Compound, Space group, Case, observed, Method, Result
MgHg3S2Te2, R3m, -, -, PBEsol, average volume per atom 29.0 Å³/atom
Sc3Al2N5, Immm, -, -, PBEsol, lattice parameter a 3.033 angstrom; cell parameter along the b axis 4.383 angstrom; unit-cell edge length c 15.14 angstrom; crystal density 4.270 g/cm^3; mean nearest-neighbour (NN) spacing 2.105 angstrom
Lu2O2S, P6_3/mmc, on the lattice of Sc2O2S, "Lu2O2S (P-3m1): optical gap 4.48 eV (at an unstated temperature, by diffuse reflectance, on a powder)", TASK, theoretical bandgap energy 4.45 eV
YAu4In, Cmmm, -, -, PET-OMat-S (machine-learned potential), polycrystalline shear modulus in the Voigt-Reuss-Hill approximation 25.42 GPa; Young's modulus (Voigt–Reuss–Hill average) 70.18 GPa; νH 0.381; longitudinal sound velocity vl (polycrystalline) 3.114 km/s; polycrystalline transverse sound velocity 1.368 km/s; Debye temperature ΘD from the average sound velocity 168.8 K